Computed values

Task: estimate the PET-OMAD-S (machine-learned potential) result for Ta2Sn (I4/mmm, #139) (remark: without LO-TO splitting).
Answer: highest zone-center phonon frequency 191 cm⁻¹

Task: estimate the vdW-DF2 result for Sr2ScNbO6 (Fm-3m) (remark: without LO-TO splitting).
Answer: highest zone-center phonon frequency 801 cm⁻¹

Task: estimate the SG4 result for TiVMoRu (F-43m, #216) (remark: without LO-TO splitting).
Answer: highest zone-center phonon frequency 289 cm⁻¹

Task: estimate the GGA-PBEsol result for Cs2Sr2PBi (P4mm) (+3% biaxial strain in the (100) plane, other dimensions held) (remark: without LO-TO splitting).
Answer: highest zone-center phonon frequency 180 cm⁻¹

Task: estimate the PET-OMAD-S (machine-learned potential) result for CdHf3N4 (Pm-3m, #221) (remark: without LO-TO splitting).
Answer: highest zone-center phonon frequency 558 cm⁻¹

Task: estimate the PET-OMat-S (machine-learned potential) result for ZrTaMo2Ge2 (P4mm, #99) (remark: without LO-TO splitting).
Answer: highest zone-center phonon frequency 259 cm⁻¹

Q: What does HSE06+D3 give for InSiS3 (P-31m, #162) ((0001) in-plane biaxial strain of +1%) (remark: without LO-TO splitting)?
A: The highest zone-center phonon frequency is 605 cm⁻¹.

In the lab, unstrained CsCuC2 (P42/mmc) shows a highest zone-centre phonon of 1945 cm⁻¹ (powder, Raman).
Q: What does r²SCAN give for CsCuC2 (P42/mmc, #131) (ε_[110] = +0.75%, uniaxial) (remark: without LO-TO splitting)?
A: The highest zone-center phonon frequency is 1983 cm⁻¹.

Task: estimate the MACE-MPA-0+D3(BJ) (machine-learned potential) result for arsenic trifluoride (Ama2, #40) (remark: doubtful: it relaxed to a cell whose proportions differ from the given one's by over 8%; without LO-TO splitting).
Answer: highest zone-center phonon frequency 659 cm⁻¹

Q: What does GGA-PBEsol give for BaMg2P2O8 (P-3, #147) (remark: without LO-TO splitting)?
A: The highest zone-center phonon frequency is 1157 cm⁻¹.

Q: What does GGA-PBEsol give for Ti2GaN (R-3m, #166) (+2.25% shear deformation between [1-100] and [0001]) (remark: without LO-TO splitting)?
A: The highest zone-center phonon frequency is 619 cm⁻¹.

Task: estimate the MACE-MPA-0 (machine-learned potential) result for Fe2AlSi2 (P-3m1) (remark: without LO-TO splitting).
Answer: highest zone-center phonon frequency 380 cm⁻¹

Task: estimate the PET-OMat-S (machine-learned potential) result for L21 MnCo2Si (remark: without LO-TO splitting).
Answer: highest zone-center phonon frequency 305 cm⁻¹

In the lab, BiNbO4 (Pnna) shows a highest zone-centre phonon of 894 cm⁻¹ (powder, Raman scattering at room temperature).
Q: What does MACE-MPA-0 (machine-learned potential) give for bismuth niobate (I41/a, #88) (remark: without LO-TO splitting)?
A: The highest zone-center phonon frequency is 722 cm⁻¹.

In the lab, unstrained AgInO2 (3-layer polytype, R-3m) shows a highest zone-centre phonon of 614 cm⁻¹ (powder, Raman).
Q: What does DFT-LDA give for 3R-silver indium oxide (ε_[1-100] = +2.4%, uniaxial) (remark: without LO-TO splitting)?
A: The highest zone-center phonon frequency is 622 cm⁻¹.

Q: What does SevenNet-l3i5 (machine-learned potential) give for ordered In0.4Ga0.2Al0.4As (I-4m2, #119) (remark: without LO-TO splitting)?
A: The highest zone-center phonon frequency is 345 cm⁻¹.

When S (Fddd) at ambient pressure is measured, the highest zone-centre phonon is 476.8 cm⁻¹ (vibrational spectroscopy below 20 K).
Q: What does HSE06+D3 give for sulfur (Cmme, #67) (pressure: 2 GPa) (remark: without LO-TO splitting)?
A: The highest zone-center phonon frequency is 780 cm⁻¹.

Task: estimate the HSE result for SrLaKSSe2 (Cmcm, #63) (remark: without LO-TO splitting).
Answer: highest zone-center phonon frequency 248 cm⁻¹

Experimentally, AlP (F-43m) has a zone-centre TO phonon of 54.5 meV (zincblende).
Q: What does r²SCAN give for zinc-blende aluminum phosphide (F-43m, #216) (remark: without LO-TO splitting)?
A: The highest zone-center phonon frequency is 439 cm⁻¹.

Task: estimate the DFT-LDA result for W2SnP (P4mm) (remark: without LO-TO splitting).
Answer: highest zone-center phonon frequency 351 cm⁻¹

Q: What does r²SCAN give for ordered Sn0.4Si0.2Ge0.4 (R3m, #160) (pressure: 4 GPa) (remark: without LO-TO splitting)?
A: The highest zone-center phonon frequency is 391 cm⁻¹.

Task: estimate the r²SCAN result for Y3ScO (Pm-3m, #221) (remark: without LO-TO splitting).
Answer: highest zone-center phonon frequency 303 cm⁻¹

Q: What does HSE12 give for Ti6N (Cmmm, #65) (remark: without LO-TO splitting)?
A: The highest zone-center phonon frequency is 712 cm⁻¹.

As measured, WSi2 (I4/mmm) has a highest zone-centre phonon of 450 cm⁻¹ (film, Raman scattering).
Task: estimate the GGA-PBEsol result for hexagonal WSi2 (P6222) (remark: without LO-TO splitting).
Answer: highest zone-center phonon frequency 420 cm⁻¹